vanadium digermanide (VGe<sub>2</sub>) (P6<sub>2</sub>22)
functional: r2SCAN
average DOS within approximately ±0.2 eV of the Fermi level: 0.595 states/eV per atom
E − E(MoSi<sub>2</sub>-type): -47.29 meV per atom

Ru<sub>3</sub>Co<sub>2</sub> intermetallic (I4/mmm), -1.2% strain applied along the [001] axis
functional: r2SCAN
remark: doubtful: it relaxed to a cell whose proportions differ from the given one's by over 8%
mean atomic volume: 12.7 Å³ per atom

PbGeSi3 (C2/m), on the lattice of SnGeSi3
functional: r2SCAN
mean nearest-neighbor separation: 2.394 Å
average distance from the Pb site to its 4 nearest neighbors: 2.678 Å

Sr3Zn3SeTeS4 (C2)
functional: PBEsol
calculated lowest direct bandgap: 1.184 eV

gamma-MoNi<sub>3</sub>, +1.2% biaxial strain parallel to (010)
functional: EAM (force field)
remark: doubtful: it relaxed to a cell whose proportions differ from the given one's by over 8%
mean atomic volume: 12.2 Å³ per atom
expt.: unstrained MoNi3 (Pmmn): volume = 11.90 Å³/atom (diffraction)

Ti<sub>6</sub>NbAl<sub>5</sub> intermetallic (P2/m), pressurized to 4 GPa
functional: PBEsol
average DOS within approximately ±0.4 eV of the Fermi level: 0.807 states/eV per atom

Sr2CaBr6 (C2/m)
functional: LDA
calculated band-gap energy: 3.91 eV

TaPd<sub>6</sub>Al intermetallic (P4/mmm)
functional: r2SCAN
formation energy per atom: -0.59 eV atom⁻¹

Mn<sub>2</sub>FePb<sub>3</sub> intermetallic (Cmmm), lattice parameters set to Mn<sub>2</sub>FeSn<sub>3</sub> values
functional: r2SCAN
average DOS within approximately ±0.2 eV of the Fermi level: 0.533 states/eV per atom
spin polarization near the Fermi level: -12.03 %
maximum local spin moment: 3.517 μB

MnCoSn (Cmcm)
functional: PBEsol+DMFT
maximum dynamically screened moment of a d shell in the paramagnetic state: 3.415 μB
max. instantaneous d moment: 3.585 μB

hafnium tantalum zirconium sulfide Hf<sub>2</sub>TaZrS<sub>8</sub> (P3m1)
functional: rVV10
lowest optical-branch frequency at the BZ center (negative for an imaginary mode): 17.30 1/cm

K2Cu (P6/mmm)
functional: PET-OMAD-S (machine-learned potential)
formation energy per atom: 0.55 eV atom⁻¹